We ran optB88-vdW on trigonal ordered GeS1.5Se0.5 (space group P3m1) and found that its volume per atom is 21.2 Å³ per atom.

When trigonal Ta2SnPbS4 (space group P-3m1) (1 + 1 superlattice) is calculated with PET-MAD-S 1.6 (machine-learned potential), the volume per atom is 21.6 Å³ per atom.

Measurements on Mg (P63/mmc) find a volume of 23.24 Å³/atom (diffraction). We ran PBEsol on hcp elemental magnesium (remark: doubtful) and found that its volume per atom is 22.5 Å³ per atom.

When orthorhombic ordered Cd0.5Zn0.5Se0.5S0.5 (space group Pmm2) (3 + 3 superlattice) is calculated with PBEsol, the volume per atom is 23.8 Å³ per atom.

We ran PBEsol on tetragonal EuIn2Ge2 (space group P4mm) and found that its volume per atom is 28.0 Å³ per atom.

When BaSrAl8 (space group P4/mmm) (1 + 1 superlattice) is calculated with PET-OMAD-S (machine-learned potential), the volume per atom is 22.3 Å³ per atom.

When monoclinic CrMoNi6 (space group P21/m) (2 + 2 superlattice) is calculated with MACE-MPA-0 (machine-learned potential) (remark: not the ground state), the volume per atom is 11.6 Å³ per atom.

When trigonal CoNiCu (space group P3m1) is calculated with EAM (force field), the volume per atom is 11.3 Å³ per atom.

We ran PBE on tetragonal Ru2Co3Ni3 (space group P-4m2) and found that its volume per atom is 11.8 Å³ per atom.

When trigonal InGaPBi (space group P3m1) is calculated with PET-MAD-S 1.6 (machine-learned potential), the volume per atom is 28.7 Å³ per atom.

We ran r2SCAN on triclinic ordered CoNiSi0.5Ge1.5 (space group P1) (2 + 2 superlattice) and found that its volume per atom is 12.7 Å³ per atom.

We ran MACE-MPA-0 (machine-learned potential) on rhombohedral ordered MgSn0.5Si0.5O3 (space group R3) and found that its volume per atom is 10.1 Å³ per atom.

We ran BLYP on tetragonal Ru2ZnGe (space group P4/mmm) and found that its volume per atom is 14.5 Å³ per atom.

Experiment gives Cu2ZnSnSe4 (I-42m) a volume of 22.93 Å³/atom (diffraction). When kesterite Cu2ZnSnSe4 (space group I-4) is calculated with PBEsol, the volume per atom is 22.7 Å³ per atom.

In experiments on Sc (Fm-3m), the volume is 23.41 Å³/atom (diffraction). When cubic scandium (space group Fm-3m) is calculated with LDA, the volume per atom is 22.3 Å³ per atom.

When trigonal ordered Mg0.25Cd0.25Zn0.5O (space group P3m1) (1 + 1 superlattice) is calculated with SevenNet-0 (machine-learned potential), the volume per atom is 13.4 Å³ per atom.